{"formula": "HfO2", "sg": "Pbcn", "measured": "HfO2 (P21/c): shear modulus 109.2 GPa (powder, sonic resonance at room temperature); HfO2 (monoclinic, P21/c): Young's modulus 240 GPa (298 K)", "xc": "DFT (r2SCAN)", "rigidity modulus [GPa]": 83, "elastic modulus (E) [GPa]": 217}